Task: estimate the PBEsol result for PtNiPd2Ge4 [Pm, no. 6].
Answer: formation energy -0.5 eV per atom

Task: estimate the PBE result for VTa4C5 [C2/m, no. 12].
Answer: calculated band gap 0.0 eV

Task: estimate the LDA result for HfTiPb2O6 [Pmm2, no. 25] (remark: doubtful).
Answer: mean electron effective mass 0.98 electron masses

Q: What does LDA give for ordered AlAs0.5Sb0.5 [P-4m2, no. 115]?
A: The formation energy is -0.3 eV per atom.

Task: estimate the r2SCAN+rVV10 result for Hf3N4 (trihafnium tetranitride) [I-43d, no. 220].
Answer: volume 15 Å³ per atom

Task: estimate the r²SCAN result for PdSr2O3 [Immm, no. 71] (+0.75% isotropic strain within the (100) plane).
Answer: lowest optical phonon at the zone centre (negative if imaginary) -72.49 cm⁻¹

Q: What does WC give for LaAlGe (lanthanum aluminum germanide) [I41md, no. 109]?
A: The density of states within about 0.2 eV of the Fermi level is 0.233 states/eV per atom.

Experiment gives unstrained ZnCr2O4 (Fd-3m) a volume of 10.32 Å³/atom (298 K, diffraction).
Task: estimate the PET-OMat-S (machine-learned potential) result for ZnCr2O4 (zinc chromite) [I41/amd, no. 141] (+1.5% isotropic strain within the (001) plane).
Answer: volume 11 Å³ per atom

Q: What does PBE give for a sheet of In3Al2GaSe6 (+2.25% uniaxial strain along a shortest lattice vector) (remark: doubtful)?
A: The electron affinity is 4.6 eV.

Q: What does PBEsol give for Nb2TaCN2 [C2, no. 5] (+2.4% isotropic strain within the (100) plane)?
A: The calculated band gap is 0.0 eV.

Measurements on Al2GaN3 (alloy, P63mc) find a band gap of 4.87 eV (film, optical transmittance and reflectance).
Q: What does HSE06@PBE give for Al2GaN3 [Immm, no. 71] (+1% isotropic strain within the (001) plane)?
A: The calculated smallest direct gap is 3.888 eV.

In experiments on CrCl3 (R-3), the optical gap is 1.76 eV (single crystal, low-temperature absorbance).
Q: What does HSEsol give for rhombohedral CrCl3 [R-3]?
A: The calculated band gap is 3.9 eV.

Q: What does LDA give for GaScMgO4 [R3m, no. 160] (+0.8% isotropic strain within the (0001) plane)?
A: The calculated smallest direct gap is 3.201 eV.

Q: What does LDA give for VTi3O8 [P63mc, no. 186]?
A: The net magnetic moment is 0.1 μB per atom.

Experimentally, unstrained CdTe (cubic, F-43m) has a band gap of 1.45 eV.
Task: estimate the PBE result for cinnabar-phase cadmium(II) telluride (+1.5% isotropic strain within the (0001) plane).
Answer: calculated band gap 0.0 eV

Task: estimate the HSE06@PBE result for a nanosheet of ordered Mo0.75W0.25S2 (under an in-plane biaxial strain of +1.6%).
Answer: ionization potential 6.0 eV

Task: estimate the HSE06@PBE result for ordered In0.5Ga0.5Se [P63mc, no. 186].
Answer: calculated smallest direct gap 1.059 eV

Task: estimate the PBE result for InGaAsSb [R3m] (+2.4% biaxial strain in the (0001) plane).
Answer: strain normal to the (0001) plane -1.281 %

When Ni (Fm-3m) is measured, the ordered moment is 0.6 μB (for Ni, reduced to saturation at 0 K), the shear modulus is 76 GPa (electroformed) and the Young's modulus is 210 GPa (approximate).
Q: What does PBE give for gamma-nickel?
A: The density of states within about 0.2 eV of the Fermi level is 1.591 states/eV per atom, the mean Fermi velocity is 2.945 10⁵ m/s, the spin polarisation near the Fermi level is -78.73 %, the largest spin moment on one atom is 0.666 μB, the shear modulus (Hill average) is 95.85 GPa and the Young's modulus (Hill average) is 247.6 GPa.

Q: What does HSEsol give for ordered Ge2.5Si0.5N4 [Pm, no. 6] (-2% isotropic strain within the (100) plane)?
A: The calculated band gap is 4.1 eV.

Task: estimate the PBE result for Zn2As3I [C2/c, no. 15] (under uniaxial strain of +0.75% in the [010] direction).
Answer: longest distance from As to its first shell of neighbours 2.560 Å and mean transverse strain -0.206 %

Task: estimate the SCAN result for cubic lanthanum aluminum oxide [Pm-3m, no. 221] (under uniaxial strain of -1% in the [110] direction) (remark: doubtful).
Answer: hole mass (harmonic mean over directions) 0.919 m_e

Q: What does optB88-vdW give for ordered WSe1.5S0.5 [Cm, no. 8] (-1.5% isotropic strain within the (100) plane)?
A: The calculated band gap is 1.1 eV.

Task: estimate the r²SCAN result for HfTa2Nb2C5 [R3m].
Answer: lattice constant a 3.187 Å, lattice constant c 38.93 Å, density 11.44 g/cm³ and mean distance to the nearest neighbour 2.240 Å